How well do first-principles methods describe SrZnOS (P63mc)?

### Lattice constant c
| source | value | notes |
|---|---|---|
| r²SCAN | 11.61 Å | calculated |
| experiment | 11.619 Å | X-ray diffraction |

### Lattice constant a
| source | value | notes |
|---|---|---|
| r²SCAN | 3.914 Å | calculated |
| experiment | 3.904 Å | X-ray diffraction |
| experiment | 3.911 Å | powder diffraction refinement |